Simulation summary

Cd₂GaZr [I4/mmm, tetragonal], cell parameters taken from ZrGaTl₂ / DFT-HSE06 (remark: without LO-TO splitting) / highest zone-center phonon frequency 163 cm-1
Ga₂InSbAs₂ [Cm, monoclinic] / DFT-r2SCAN / mean distance from the Sb site to its 4 nearest neighbours 2.682 Å
InGaSb2P4 [Amm2] / DFT-HSE06 / density of states within about 0.4 eV of the Fermi level 0.211 states/eV per atom / highest zone-centre vibration of the computed cell 297.1 cm⁻¹
CaZnSi [I41md] / SevenNet-l3i5 (machine-learned potential) / shear modulus (Hill average) 26.09 GPa / Young's modulus (Hill average) 68.32 GPa / elastic constant C11 95.21 GPa / elastic constant C12 33.51 GPa / elastic constant C13 43.26 GPa / elastic constant C33 110.2 GPa
FeW₃ [Cmmm, orthorhombic] / SevenNet-l3i5 (machine-learned potential) (remark: doubtful: it relaxed to a cell whose proportions differ from the given one's by over 8%) / bulk modulus 333 GPa
D019 Fe3Sn [P63/mmc], +2.4% biaxial strain in the (0001) plane / DFT-r2SCAN (remark: without LO-TO splitting) / highest zone-center phonon frequency 266 cm-1
AuPAs [P3m1] / DFT (LDA) / density of states within about 0.2 eV of the Fermi level 0.399 states/eV per atom
Al₇Zn₂ [P3̄1m, trigonal] / DFT-HSE06 / calculated band gap 0.00 eV
PdPtSi [F4̄3m, cubic] / DFT-PBEsol / lowest optical phonon at the zone centre (negative if imaginary) 181.1 cm⁻¹
GaNi₂Pt [I4̄m2, tetragonal] / RPA@PBEsol (remark: doubtful: it includes the strain energy of another functional's geometry) / formation energy -0.41 eV/atom
Ga₃AsSb₂ [P3m1, trigonal] / r2SCAN+SOC / density of states within about 0.2 eV of the Fermi level 0.019 states/eV per atom
Fe₄Eu₃LaC₄ [I4mm, tetragonal] / HISS / calculated band gap 0.00 eV
AgPt₂Ir [Pmmm, orthorhombic] / DFT-r2SCAN / bulk modulus 233 GPa
ScNbO4 [C2/m], +2.4% biaxial strain in the (001) plane / SCAN+rVV10 / calculated smallest direct gap 4.199 eV; vs measured: unstrained ScNbO4 (monoclinic wolframite-type, P2/c): band gap = 4.8 eV (powder, UV-vis diffuse reflectance)
Sc6AlN7 [Immm], -1.6% biaxial strain in the (001) plane / DFT-HSE06 / lowest optical phonon at the zone centre (negative if imaginary) 135.6 cm⁻¹
BiAuKCs [Ama2, orthorhombic] / DFT (LDA) / formation energy -0.44 eV/atom
InCuSiTe₄ [I4̄, tetragonal] / DFT-r2SCAN (remark: without LO-TO splitting) / highest zone-center phonon frequency 349 cm-1
Pb2SiGe3 [Imm2] / DFT-HSE06 / density of states within about 0.2 eV of the Fermi level 0.163 states/eV per atom
AgNiTi₄ [P4/mmm, tetragonal] / DFT-r2SCAN / density of states within about 0.4 eV of the Fermi level 0.708 states/eV per atom / highest zone-centre vibration of the computed cell 315.7 cm⁻¹
CdLiP [R3̄m, rhombohedral] / DFT-PBEsol / shear modulus (Hill average) 34.12 GPa / Young's modulus (Hill average) 84.48 GPa / elastic constant C11 113.3 GPa / elastic constant C12 32.59 GPa / elastic constant C13 26.87 GPa
VMo₂C₂ [R3̄m, rhombohedral] / DFT-PBEsol / elastic constant C33 477.7 GPa / elastic constant C44 107.6 GPa / Drude plasma energy (mean over directions) 5.101 eV / Drude plasma energy (in the basal plane) 5.583 eV / Drude plasma energy (along c) 3.964 eV / resistivity times mean free path, ρλ (mean over directions) 9.198 10⁻¹⁶ Ω m²
Pd₃Fe [I4/mmm, tetragonal] / DFT-HSE06 / calculated band gap 0.00 eV; vs measured: Pd3Fe (Pm-3m): band gap = 0 eV (a metal, no gap)
Sn₂ZnMg₃O₈ [P3̄m1, trigonal] / DFT-HSE06 / calculated band gap 3.25 eV
HgSnCs₂Br₆ [R3̄, rhombohedral], ε_biax = +1.2% in the (0001) plane / vdW-DF / energy relative to the unstrained cell 1.180 meV/atom / mean in-plane stress, positive in tension 0.401 GPa